Compound & Space group & Case & Method & Remark & Result & lab value \\
\hline
cubic germanium nitride & I-43d, no. 220 & - & DFT (r2SCAN) & - & computed widest gap near the Fermi level 2.193 eV; computed gap between filled and empty levels 2.193 eV & - \\
Al3AsSb2 & Imm2 & neutral Sb-on-As antisite, 30-atom cell & DFT (LDA) & - & computed widest gap near the Fermi level 0.970 eV; computed gap between filled and empty levels 0.970 eV & - \\
monoclinic S2 Se2 Si1 Sn1 & C2, no. 5 & neutral sulfur vacancy (V_S), under +3% of biaxial strain in the (001) plane ({110} on the underlying tetragonal axes), 30-atom cell & HSE06@PBE & - & computed widest gap near the Fermi level 2.404 eV; computed gap between filled and empty levels 2.404 eV & - \\
tetragonal B2 N1 P1 & P-4m2, no. 115 & substitutional sulfur on the phosphorus site (S_P), 12.5% S & hybrid DFT (HSE06) & - & computed widest gap near the Fermi level 1.256 eV; computed gap between filled and empty levels 0.000 eV & - \\
gallium telluride & - & atomically thin sheet & PBE+D3 & - & computed widest gap near the Fermi level 1.534 eV; computed gap between filled and empty levels 1.534 eV & - \\
α-cristobalite silica & - & substitutional antimony on the silicon site (Sb_Si), 25% Sb & AM05 & - & computed widest gap near the Fermi level 3.404 eV; computed gap between filled and empty levels 0.327 eV & undoped SiO2 (phase not stated): band gap 8.8 eV (approximate value) \\
trigonal Li2 N2 Sn1 & P-3m1, no. 164 & neutral tin vacancy (V_Sn), 45-atom cell & AM05 & - & computed widest gap near the Fermi level 1.642 eV; computed gap between filled and empty levels 0.000 eV & - \\
theta-aluminum oxide & - & - & PBE+D4 & - & computed widest gap near the Fermi level 4.456 eV; computed gap between filled and empty levels 4.456 eV & band gap 7.4 eV (θ) \\
BaSrTi2O6 & Cm & K substituting for Ba, 1 in 4 & HSE03 & - & computed widest gap near the Fermi level 3.125 eV; computed gap between filled and empty levels 0.000 eV; largest spin moment on one atom 0.057 μB & Ba0.5Sr0.5TiO3 (alloy, Pm-3m): optical gap 3.2 eV (film, spin-coated at 8000 rpm on Si, annealed at 850 C, Tauc plot from reflectance) \\
titanium dioxide-B & - & substitutional nitrogen on the oxygen site (N_O) (site 3 of 4), 3.12% N & hybrid DFT (HSE06) & doubtful & computed widest gap near the Fermi level 2.258 eV & TiO2 (TiO2 (B), C2/m): band gap 3.0 eV (n-type) \\
rhombohedral ordered AlP0.75As0.25 & R3m, no. 160 & - & PBE0 & - & computed widest gap near the Fermi level 2.726 eV; computed gap between filled and empty levels 2.726 eV & - \\
rock-salt lead telluride & Fm-3m, no. 225 & substitutional antimony on the lead site (Sb_Pb), 6.25% Sb & DFT (r2SCAN) & - & computed widest gap near the Fermi level 0.720 eV; computed gap between filled and empty levels 0.000 eV & undoped PbTe (rock salt, Fm-3m): band gap 0.32 eV (300 K) \\
rhombohedral In3 N7 Sc4 & R-3m, no. 166 & - & DFT (r2SCAN) & - & computed widest gap near the Fermi level 0.933 eV; computed gap between filled and empty levels 0.933 eV & - \\
trigonal Cd1 Hg5 Mg3 S12 Zn3 & P31m, no. 157 & - & DFT (LDA) & - & computed widest gap near the Fermi level 0.579 eV; computed gap between filled and empty levels 0.579 eV & - \\
Sc2In2AlN5 & C2/m & - & WC & - & computed widest gap near the Fermi level 1.503 eV; computed gap between filled and empty levels 1.503 eV & - \\
MgZnO2 & P3m1 & Ag substituting for Zn, 1 in 9 & r²SCANh & - & computed widest gap near the Fermi level 2.083 eV; computed gap between filled and empty levels 0.000 eV; net spin moment of the cell 1 μB; largest spin moment on one atom 0.282 μB & Mg0.5Zn0.5O (alloy): band gap 4.5 eV (film, metastable solid solution) \\
ordered AlTe0.5Se0.5 & - & neutral tellurium vacancy (V_Te) in a sheet, 36-atom cell & DFT (LDA) & - & computed widest gap near the Fermi level 1.028 eV; computed gap between filled and empty levels 1.028 eV & - \\
WMoSe2Te2 & P3m1 & - & hybrid DFT (HSE06) & - & computed widest gap near the Fermi level 0.546 eV; computed gap between filled and empty levels 0.546 eV & - \\
WSSe & P3m1 & - & HSE06@PBE & - & computed widest gap near the Fermi level 1.282 eV; computed gap between filled and empty levels 1.282 eV & WSSe (P3m1): optical gap 1.9 eV (film, 1 layer, 0 K, photoluminescence) \\
hexagonal lithium cesium sulfate & P6_3, no. 173 & neutral sulfur vacancy (V_S), 28-atom cell & DFT (LDA) & - & computed widest gap near the Fermi level 2.291 eV; computed gap between filled and empty levels 1.634 eV & - \\
ferroelectric lithium tantalate & R3c, no. 161 & neutral hydrogen in an interstitial position (H_i), 40-atom cell & r²SCAN+rVV10 & - & computed widest gap near the Fermi level 3.951 eV; computed gap between filled and empty levels 0.000 eV & undoped LiTaO3 (R3c): band gap 4.7 eV \\
ZrTiO4 & P21 & - & LAK & - & computed widest gap near the Fermi level 3.083 eV; computed gap between filled and empty levels 3.083 eV & ZrTiO4 (alloy, Pbcn): band gap 3.65 eV (diffuse reflectance at room temperature) \\
rock-salt tin(II) telluride & Fm-3m, no. 225 & - & mBJ & doubtful: the k-points may have missed a band edge, or a crossing of bands & computed widest gap near the Fermi level 0.218 eV; computed gap between filled and empty levels 0.218 eV & band gap 0.3 eV (rock-salt, 0 K, direct) \\
orthorhombic Al1 As3 Ga2 & Imm2, no. 44 & - & DFT (PBEsol) & - & computed widest gap near the Fermi level 0.862 eV; computed gap between filled and empty levels 0.862 eV & - \\
HfO2 & Pca21 & N substituting for O (3-fold site), 6.25% N & HSE06@PBE & - & computed widest gap near the Fermi level 2.917 eV; computed gap between filled and empty levels 2.625 eV; net spin moment of the cell 1 μB; largest spin moment on one atom 0.262 μB & undoped HfO2 (phase not stated): band gap 5.65 eV (300 K) \\
hexagonal Li1 Na2 O4 Sb1 & P-6m2, no. 187 & neutral oxygen vacancy (V_O) (next to 1 Sb), under -1% of biaxial strain in the (0001) plane (on the ordered crystal's own axes), 32-atom cell & DFT (PBEsol) & - & computed widest gap near the Fermi level 0.631 eV; computed gap between filled and empty levels 0.103 eV & - \\
hexagonal La2O3 & P-3m1 & - & SCAN & - & computed widest gap near the Fermi level 4.221 eV; computed gap between filled and empty levels 4.221 eV & band gap 6.0 eV (indirect, approximate) \\
monoclinic Bi1 Sb5 Se3 Te6 & Cm, no. 8 & neutral copper in an interstitial position (Cu_i), 45-atom cell & r²SCAN+D3(BJ) & - & computed widest gap near the Fermi level 0.232 eV; computed gap between filled and empty levels 0.000 eV & - \\
3C-SiC & F-43m & - & DFT (PBE) & - & computed widest gap near the Fermi level 1.368 eV; computed gap between filled and empty levels 1.368 eV & band gap 2.3 eV (β (cubic, 3C)) \\
trigonal Al1 As3 In5 P3 & P3m1, no. 156 & substitutional magnesium on the indium site (Mg_In) (site 1 of 5), 1 in 15 & PW91 & - & computed widest gap near the Fermi level 0.496 eV; computed gap between filled and empty levels 0.000 eV & - \\
Al2PAs & R3m & neutral As-on-P antisite, under +1.2% of biaxial strain in the (0001) plane ({111} on the underlying cubic axes), 52-atom cell & PBEsol0 & - & computed widest gap near the Fermi level 2.934 eV & - \\
trigonal As1 Cl1 Mg2 & P3m1, no. 156 & under -1.2% of biaxial strain in the (0001) plane (on the ordered crystal's own axes) & rSCAN & - & computed widest gap near the Fermi level 1.651 eV; computed gap between filled and empty levels 1.651 eV & - \\